HISS run on pyrochlore PbSnO₃, under 6 GPa finished: volume = 14 Å³/atom [observed: PbSnO3 (Fd-3m) at ambient pressure: volume 15.39 Å³/atom (diffraction)]
r2SCAN+D3(BJ) run on Au2 F5 Pd1 (space group C2/m), +1% [100] uniaxial strain finished: volume = 15 Å³/atom